Calculated properties

PBEsol predicts that TaPtCu (P-6m2, No. 187) has a V/N of 14.6 Å³/atom.
HSE06+D3(BJ) gives NbS2IBr (P-1, No. 2) a V/N of 24.9 Å³/atom.
HSE06 predicts that Zn4SeTe3 (P4/mmm) has a V/N of 22.6 Å³/atom.
mBEEF gives rutile ruthenium oxide a V/N of 10.4 Å³/atom. When RuO2 (P42/mnm) is measured, the volume is 10.46 Å³/atom (diffraction).
HSE06 gives ScIrCoIn (F-43m, No. 216) a V/N of 15.7 Å³/atom.
r2SCAN+SOC predicts that Hf2ZrTi3N6 (C2/m, No. 12) has a V/N of 10.7 Å³/atom.
PBEsol gives TaFeRh2 (P4/mmm, No. 123) a V/N of 13.7 Å³/atom.
LDA gives hcp elemental ruthenium (-1.5% uniaxial strain along [0001]) a V/N of 13.0 Å³/atom. Experimentally, unstrained Ru (P63/mmc) has a volume of 13.57 Å³/atom (diffraction).
LDA gives BaLaAl2O6 (Fm-3m, No. 225) a V/N of 11.0 Å³/atom.
r2SCAN predicts that Mg4IrCu (I422, No. 97) has a V/N of 18.0 Å³/atom.
PBEsol predicts that PtCoO2 (R-3m, No. 166) (+1.5% biaxial strain in the (10-10) plane) has a V/N of 10.3 Å³/atom.
PET-OMAD-S+D3(BJ) (machine-learned potential) predicts that BAl2As3 (P3m1, No. 156) has a V/N of 19.3 Å³/atom.
PBEsol gives Ru2RhNiAl4 (Pmm2, No. 25) (-3% uniaxial strain along [100]) a V/N of 12.7 Å³/atom.
r2SCAN gives Y4Te3 (R-3m, No. 166) a V/N of 30.7 Å³/atom.
r2SCAN predicts that Sc2Se (P4/nmm, No. 129) has a V/N of 22.2 Å³/atom.
PET-OMat-S (machine-learned potential) predicts that MgIrNi2C (P4/mmm) has a V/N of 12.0 Å³/atom.
PBEsol gives AgBaIrH6 (F-43m) a V/N of 11.6 Å³/atom.
r2SCAN predicts that LaYIr4 (F-43m, No. 216) has a V/N of 18.5 Å³/atom.
AM05 predicts that Cd3Mg3S2Se4 (P3m1, No. 156) has a V/N of 26.3 Å³/atom.
r2SCAN+SOC gives Ta3Sc2Zn (P4/mmm) a V/N of 18.7 Å³/atom.
AM05 gives Ti2ZnN (P6_3/mmc, No. 194) a V/N of 12.7 Å³/atom.
r2SCAN gives 3R-InCuO2 a V/N of 13.8 Å³/atom. In the lab, InCuO2 (R-3m) shows a volume of 13.60 Å³/atom (diffraction).
PBEsol predicts that pyrochlore lutetium dititanate (-1% uniaxial strain along [001]) has a V/N of 11.2 Å³/atom.
PBEsol gives anti-CdI2-type Ti2O (P-3m1) (-2% uniaxial strain along [1-100]) a V/N of 11.8 Å³/atom.